DFT (PBE) run on layered perovskite Sr2RuO4 finished: net moment = 0.00 μB/atom
DFT (PBEsol) run on gamma-Ag2WO4 [Fd-3m, #227] finished: energy of formation = -1.21 eV/atom; vs measured: Ag2WO4 (phase not stated): formation enthalpy -221.2 kcal/mol, or -1.37 eV/atom (298 K)
BLYP run on cubic CrN (remark: in its own antiferromagnetic order) finished: net moment = 0.00 μB/atom
rev-vdW-DF2 run on LaNi12B6 [Cmc21] finished: energy of formation = -0.41 eV/atom
revPBE run on RbSn2Br5 [I4/mcm, #140] finished: lattice constant a = 8.915 Å, lattice constant c = 16.185 Å; vs measured: a = 8.433, c = 14.735 Å (tetragonal, (NH4)Pb2Br5 type, 295 K, neutron powder diffraction)
r2SCANh run on K2Au2SnS4 [P-1, #2], geometry from r2SCAN plus rVV10 nonlocal correlation finished: calculated band gap = 2.65 eV; vs measured: band gap 2.78 eV
vdW-DF3-opt2 run on TiOBr [Pmmn, #59] finished: volume = 17.8 Å³/atom; vs measured: volume 18.77 Å³/atom (diffraction)
DFT (PBE) run on C15 Laves phase CeIr2 finished: volume = 18.5 Å³/atom
BLYP run on spinel CoCr2O4 [Fd-3m, #227] finished: spin moment of Co = 2.25 μB, spin moment of Cr = 2.37 μB
LAK run on Co3O4 [Fd-3m] finished: bulk modulus = 221 GPa; vs measured: bulk modulus 190 GPa
revPBE+D3 run on Co3Al2Si3O12 garnet (remark: D3 may have made this false) finished: lattice constant a = 11.472 Å; vs measured: a = 11.46 Å (diffraction)
HSEsol run on CaB6 [Pm-3m, #221] finished: calculated least direct gap = 0.33 eV; vs measured: band gap 1.0 eV (at X point, approximate, ARPES)